Computed values

We ran HSE on a 2D sheet of InOCl and found that its computed smallest direct gap is 4.223 eV.
When trigonal SnSi₇C₈ (space group P3m1) is calculated with GGA-PBE, the electron band mass is 0.39 m_0.
When orthorhombic TaNbRu₅Co (space group Pmm2) is calculated with PET-OMat-S (machine-learned potential), the shear modulus (VRH average) is 112.7 GPa and the Young's modulus (Voigt–Reuss–Hill average) is 294.7 GPa.
When orthorhombic ScBO₃ (space group Pmmn) is calculated with MACE-MPA-0 (machine-learned potential) (remark: without LO-TO splitting), the highest optical phonon frequency at Γ is 1405 1/cm.
We ran SevenNet-l3i5 (machine-learned potential) on orthorhombic KScHf₂O₆ (space group Amm2) and found that its lowest zone-center optical phonon frequency (negative if imaginary) is 26.56 1/cm.
We ran GW (G0W0 from PBE) on wurtzite MgO (space group P63mc) (+2.25% biaxial strain in the (0001) plane, other dimensions held) and found that its computed smallest direct gap is 5.173 eV. In the lab, unstrained MgO (rock salt, Fm-3m) shows a band gap of 7.83 eV.
When rhombohedral CoZnTe₂ (space group R3m) (-1.5% [11̄00] uniaxial strain) is calculated with GGA-PBEsol, the average transverse strain is 0.524 %.
When rhombohedral CuScPCl (space group R3m) (in the CuScAsCl lattice) is calculated with DFT-LDA, the total magnetic moment per atom is 0.00 Bohr magnetons per atom.
When wurtzite AlN (space group P6₃mc) is calculated with GW (G0W0 from PBE), the computed band-gap energy is 5.79 eV. When AlN (P63mc) is measured, the band gap is 6.02 eV (wurtzite, 298 K).
We ran PBE+D3(BJ) on hexagonal WMoS₄ (space group P6̄m2) (biaxial ε∥ = +2.4%, (0001) plane) (remark: doubtful) and found that its static dielectric constant ε0 is 12.6.
We ran GGA-PBE on trigonal Mg₄As₂O₉ (space group P3̄) (P3̄ chemical order, 67% hetero-pairs) and found that its harmonic mean of the directional hole effective masses is 2.371 m_0 and its E − E(P3̄c1 order, 50% unlike pairs) is 56.37 meV atom⁻¹.
When rhombohedral Sn₂SSe (space group R3̄m) is calculated with GGA-PBE, the formation energy is -0.42 eV atom⁻¹.
When CoNi2 (space group P-3m1) is calculated with DFT-LDA, the computed band-gap energy is 0.00 eV.
We ran GGA-PBE on PtNi7Si8 (space group Cm) (+3% uniaxial strain along [010]) and found that its density of states N(E) averaged over approximately EF ± 0.4 eV is 0.296 states/eV per atom and its σ (uniaxial, tension positive) is 2.625 GPa.
When hexagonal NbSSe (space group P6̄m2) (under biaxial strain of +1.5% in the (0001) plane, other dimensions fixed) is calculated with PBE+D3(BJ) (remark: doubtful), the density of states N(E) averaged over approximately EF ± 0.4 eV is 0.702 states/eV per atom.
When trigonal CdMgTe₂ (space group P3m1) is calculated with GGA-PBE (remark: doubtful), the average high-frequency dielectric constant is 6.829 and the polarization-averaged long-wavelength refractive index is 2.613.
When Zr2GeSiO8 (space group I-4) (-3.6% uniaxial strain along [001], other dimensions held) is calculated with GGA-PBEsol, the electron band mass is 1.81 m_0.
We ran DFT-LDA on trigonal SiGe (space group P3̄m1) (-3% [0001] uniaxial strain) (remark: doubtful: the gap is so narrow that the bands may be inverted) and found that its electron band mass is 0.32 m_0.
We ran SevenNet-l3i5 (machine-learned potential) on MgCd3ZnTe5 (space group Cm) (-1% biaxial strain in the (001) plane) and found that its volume per atom is 34.3 Å³/atom.
When BaHgGeSe4 (space group Ama2) (+5.4% shear strain between [001] and [010]) is calculated with LAK, the electron band mass is 0.48 m_0.
When orthorhombic CaPbHf₂O₆ (space group Pmm2) is calculated with GGA-PBE (remark: doubtful: it includes the strain energy of another functional's geometry), the formation energy is -2.94 eV atom⁻¹.
We ran PET-OMat-S (machine-learned potential) on trigonal Ti₂HfCN₂ (space group P3̄m1) and found that its formation energy is -1.52 eV atom⁻¹.
When trigonal Cu₂GaAlO₄ (space group P3̄m1) (+1% [112̄0] uniaxial strain) is calculated with GGA-PBE, the electron band mass is 0.55 m_0.
We ran PET-MAD-S 1.6 (machine-learned potential) on tetragonal CsKWF₆ (space group P4₂/mmc) and found that its formation energy is -2.81 eV atom⁻¹.